PET-OMat-S (machine-learned potential) gives NiCo₂RuSi₈ (R3m) ((101̄0)-plane biaxial strain: +1%) a volume of 13.6 Å³ per atom.
PBE+U gives NiNa₂F₄ (Pbam) a calculated Eg sampled on the k-grid (possibly larger than the full-zone gap, set to 0 when less than 0.1 eV) of 5.21 eV.
PBE0 predicts that PbZn₃SSe₂Te (Pm) has a calculated energy band gap of 2.53 eV.
GFN1-xTB (tight binding) predicts that TiS₂ (P3̄m1) (+2.4% biaxial strain parallel to (0001), zero out-of-plane strain) (remark: doubtful: it relaxed to a cell whose proportions differ from the given one's by over 8%) has a calculated energy band gap of 0.00 eV. In experiments on TiS2 (P-3m1), the band gap is 0.3 eV (give or take 0.1, an indirect gap, at an unstated temperature, by angle-resolved photoemission, on a nearly stoichiometric sample).
SevenNet-l3i5 (machine-learned potential) predicts that hexagonal ReB₂ (P6₃/mmc) (under 6 GPa pressure) has a volume of 9.0 Å³ per atom. Experimentally, ReB2 (P63/mmc) at ambient pressure has a volume of 9.08 Å³/atom (diffraction).
DFT-PBE gives ScBaGeH (P6̄m2) a volume of 23.1 Å³ per atom.
DFT-PBE predicts that Ga₅YN₆ (Cm) has a mh* (harmonic average over directions) of 1.380 m₀.
r2SCAN+SOC gives cubic Laves phase Zn₂Zr an incompressibility of 114 GPa.
DFT-PBEsol gives MgZn2O3 (P3m1) (at 8 GPa) (remark: doubtful) a mh* (harmonic average over directions) of 0.639 m₀.
MACE-MPA-0 (machine-learned potential) gives NbRuO₄ (Cmmm) (+4.5% [100]/[001] shear strain) a strain energy of 5.332 meV per atom and a τ_shear of 3.251 GPa.
TPSS gives Si₃CGe₂ (P3m1) a calculated energy band gap of 0.00 eV.
DFT-PBEsol gives Ni₃V (I4/mmm) (lattice fixed to that of VPd₃) a density of states within about 0.2 eV of the Fermi energy of 0.968 states/eV per atom, a Fermi velocity averaged over the Fermi surface of 2.047 10⁵ m/s and a largest on-site spin moment of 0.000 μ_B.
DFT (LDA) predicts that HfIn₂CdO₆ (P6̄m2) (remark: doubtful: it includes the strain energy of another functional's geometry) has an E_form of -2.05 eV per atom.
PBE+U gives VLuSr₂O₆ (Fm3̄m) a total magnetic moment per atom of 0.00 Bohr magnetons per atom.
rev-vdW-DF2 predicts that Sn₂C₃ (R3m) has a density of states within about 0.2 eV of the Fermi energy of 0.171 states/eV per atom.
DFT-PBEsol gives WLiO₂ (R3̄m) an E_form of -1.86 eV per atom.
DFT-PBEsol predicts that Mo₃WSeTe₇ (Pm) (-0.5% uniaxial strain parallel to [100]) has a calculated energy band gap of 0.00 eV.
LDA (VWN) predicts that HfS₂ (P3̄m1) (lattice fixed to that of HfSe₂) has a mh* (harmonic average over directions) of 0.917 m₀.
DFT-PBE gives Pb₄SSe₂Te (Pm) a calculated energy band gap of 1.09 eV.
DFT-PBE gives GeSiO₄ (P6₃) (under 3 GPa pressure) a cell length a of 4.973 Å, a lattice constant c of 8.909 Å, a crystal density of 2.866 g/cm³, a mean NN distance of 1.638 Å, a minimum distance from O to its nearest neighbors of 1.605 Å and a first-shell O bond distance (max.) of 1.747 Å.
DFT (LDA) gives CdMgSe₂ (P3m1) (lattice fixed to that of MgCdS₂) a calculated energy band gap of 1.54 eV.
DFT-PBE predicts that Ca3Zn6As3BiP2 (P31m) (-0.8% uniaxial strain along [11-20]) has a cell length a of 7.292 Å, a lattice constant c of 7.099 Å, a crystal density of 5.148 g/cm³, a mean NN distance of 2.592 Å, a minimum distance from Zn to its nearest neighbors of 2.432 Å and a first-shell Zn bond distance (max.) of 2.941 Å.
EAM (force field) gives Mo₂TaTi (Fm3̄m) an incompressibility of 204 GPa.
DFT-r2SCAN predicts that Y2CoGa8 (P4/mmm) (-1% uniaxial strain along [001]) has a density of states within about 0.4 eV of the Fermi energy of 0.325 states/eV per atom, a strain energy of 0.926 meV per atom and a σ_uniaxial (tensile > 0) of -1.487 GPa.
DFT-PBE gives SnSe2 (I-42d) a calculated energy band gap of 1.31 eV. In the lab, SnSe2 (P-3m1) shows a band gap of 1.05 eV (approximate value).
mBJ predicts that ScLaMgO₄ (I4mm) has an electron effective mass of 1.12 m₀.
revTPSS predicts that GaInP₂ (P3m1) (under 6 GPa pressure) has a calculated energy band gap of 1.01 eV. Experimentally, Ga0.5In0.5P (alloy, F-43m) at ambient pressure has a band gap of 1.98 eV.
DFT-PBEsol gives WHf₂ (Cmmm) an E_form of 0.17 eV per atom.
DFT-PBEsol gives InBN₂ (P3m1) a mh* (harmonic average over directions) of 0.386 m₀.
DFT-PBEsol predicts that vacancy-ordered double perovskite PtCs₂Cl₆ (-0.5% uniaxial strain parallel to [111]) has a mh* (harmonic average over directions) of 3.273 m₀, a strain energy of 0.067 meV per atom and a σ_uniaxial (tensile > 0) of -0.091 GPa.
SevenNet-0 (machine-learned potential) predicts that AlNi₆Ru (P4/mmm) has an E_form of -0.20 eV per atom.
PBE+D3(BJ) predicts that Sb₈Te₃Se₉ (Pm) (+1% uniaxial strain parallel to [010]) has a strain energy of 0.492 meV per atom and a σ_uniaxial (tensile > 0) of 0.582 GPa.